Computed values

| formula | space group | system | functional | remark | theoretical band gap [eV] | observed |
|---|---|---|---|---|---|---|
| Na2FeCuAs2 | P-4m2 | - | r2SCAN | - | 0.18 | - |
| TiIrBe2 | Fm-3m | - | PBE | - | 0.00 | - |
| CsCuCdSe2 | I-4m2 | - | DD-r2SCANH with spin-orbit coupling | - | 2.37 | - |
| LiAgRuF6 | C2/c | - | r2SCAN | - | 0.65 | - |
| silver trifluoride (AgF3) | C2221 | no spin | r2SCAN | - | 0.20 | - |
| CaBeSiO4 | Cc | - | PBE | - | 4.91 | - |
| CaSnGeF6 | Pmn21 | - | PBE | - | 4.61 | - |
| Li3LaAs2 | P-3m1 | - | HSE06 | - | 0.86 | - |
| hypochlorous acid (HClO) | P212121 | - | r2SCAN+D4 | - | 3.05 | - |
| LiMgP | P42/mmc | - | r2SCANh | - | 2.24 | LiMgP (cubic MgAgAs type (C1b, half-Heusler), F-43m): band gap = 2.3 eV (powder, 300 K, UV-Vis diffuse reflectance) |
| NaGaBr2Cl2 | Cmcm | - | DD-r2SCANH with spin-orbit coupling | - | 6.17 | - |
| Ca2Cu2In | P4/mbm | - | PBE | - | 0.00 | - |
| RbScHf2O6 | P3m1 | - | HSE06 | - | 5.31 | - |
| Pr3Pt3Bi4 | I-43d | - | r2SCAN | 4f levels left out | 0.00 | - |
| MgAlPSe | Pmn21 | - | HSE06 | - | 3.19 | - |
| SrAu2O2 | I41/amd | - | HSE06 | - | 2.22 | - |
| potassium fluoroborate (KBF4) | R3m | - | PBE | - | 7.65 | - |
| zinc sulphate (ZnSO4) | I-4 | - | HSE06 | - | 6.66 | - |
| K2ZnSiO4 | Pc | - | PBE | - | 3.42 | - |
| ZnBe2Se3 | Cmc21 | - | r2SCAN+rVV10 | - | 3.42 | - |
| β-chromium(III) arsenate | - | - | r2SCAN+U | - | 2.36 | - |
| CsKYTaO5 | P4/n | - | r2SCAN | - | 4.72 | - |
| lithium nitride (Li3N) | Fm-3m | - | HSE06 | - | 4.95 | Li3N (P6/mmm): band gap = 2.2 eV (300 K) |
| gadolinia (Gd2O3) | Ia-3 | - | HSE06 | - | 5.25 | band gap = 5.4 eV (at an unstated temperature) |
| Ba2CuO2Cl | R-3m | - | HSE06 | - | 3.89 | - |
| Na2MgTe2 | P-3m1 | - | HSE06 | - | 2.35 | - |
| NaCdOF | P4/nmm | - | HSE06 | - | 1.78 | - |
| W2ReB2C | Cmmm | - | BEEF-vdW | - | 0.00 | - |
| RbMo3O8 | P-3m1 | - | HSE06 | - | 2.08 | - |
| Ba5Sb3 | P4/mmm | no spin | r2SCAN | - | 0.00 | - |
| GePO2F5 | I212121 | - | HSE06 | - | 6.82 | - |
| AgCu3Co4O12 | Im-3 | - | r2SCAN | - | 0.00 | - |